formula & symmetry & method & average volume per atom [Å3/atom] & observed \\
\hline
Th3ON2Te3 & No. 115 & r²SCAN+rVV10 & 23.8 & - \\
LaYMn2O6 & No. 26 & r²SCAN+U & 11.9 & - \\
mullite-type Bi2Ga4O9 & - & r2SCAN & 13.0 & volume = 12.27 Å³/atom (293 K, diffraction) \\
ordered CsAgBr0.5Cl2.5 & No. 107 & HSEsol & 28.6 & - \\